Computed values

According to PBEsol, at 300 K with vibrations, MoAlB MAB phase (Cmcm) has a volume at 300 K with vibrations by PBEsol of 11.58 Å³ per atom. Experimentally, it has a volume of 11.61 Å³/atom (diffraction).
At the PBEsol, at 300 K with vibrations level, base-centered orthorhombic (BCO) TiNi shows a volume at 300 K with vibrations by PBEsol of 13.42 Å³ per atom. In the lab, TiNi (P21/m) shows a volume of 13.73 Å³/atom (diffraction).
At the PBEsol, at 300 K with vibrations level, La2Yb2Sb3 (I2_13) shows a volume at 300 K with vibrations by PBEsol of 29.98 Å³ per atom.
At the PBEsol, at 300 K with vibrations level, KTh2Se6 (Immm) shows a volume at 300 K with vibrations by PBEsol of 28.48 Å³ per atom.